First-principles data

We ran PBE+D3(BJ) on LiAlBr4 (space group Cmmm) and found that its volume per atom is 25 Å³/atom.

When AlNb6As (space group Pm-3) is calculated with LAK, the density of states N(E) averaged over approximately EF ± 0.2 eV is 1.305 states/eV per atom.

When Cu3Co (space group Cmmm) (uniaxially strained by +3% along [100]) is calculated with DFT (PBE), the net magnetization is 0.3 Bohr magnetons per atom.

When InZn8Y2Na (space group Pmm2) is calculated with PET-MAD-S 1.6 (machine-learned potential), the bulk modulus K is 62 GPa.

When WFe7 (space group Im-3m) ([110]–[001] shear strain: +2.25%) is calculated with DFT (PBEsol), the net magnetization is 1.7 Bohr magnetons per atom.

We ran DFT (PBE) on MoCo2B3 (space group Pmc21) and found that its volume per atom is 9 Å³/atom.

When calcium difluoride (space group Fm-3m) is calculated with DFT (PBE), the volume per atom is 14 Å³/atom. When CaF2 (Fm-3m) is measured, the volume is 13.50 Å³/atom (100 K, diffraction).

We ran DFT (PBEsol) on MnP-type tungsten monophosphide and found that its volume per atom is 14 Å³/atom. As measured, it has a volume of 14.39 Å³/atom (diffraction).

We ran PBE+SOC on L12 scandium trialuminide and found that its density of states N(E) averaged over approximately EF ± 0.2 eV is 0.330 states/eV per atom and its average electron speed at the Fermi level is 7.301 10⁵ m/s.

We ran DFT (PBE) on CoIrNiAl (space group Pmmm) and found that its density of states N(E) averaged over approximately EF ± 0.2 eV is 1.208 states/eV per atom, its average electron speed at the Fermi level is 2.538 10⁵ m/s, its spin polarisation of the electronic states near the Fermi level is -28.48 % and its largest local spin magnetic moment μ_spin is 1.084 μB.

We ran SCAN on ZB indium monophosphide and found that its volume per atom is 25 Å³/atom. Experimentally, it has a volume of 25.03 Å³/atom (diffraction).

We ran DFT (PBE) on MoNb5N6 (space group Amm2) (uniaxially strained by +2% along [010]) and found that its density of states N(E) averaged over approximately EF ± 0.4 eV is 0.240 states/eV per atom, its elastic strain energy is 6.034 meV/atom and its σ (uniaxial, tension positive) is 9.269 GPa.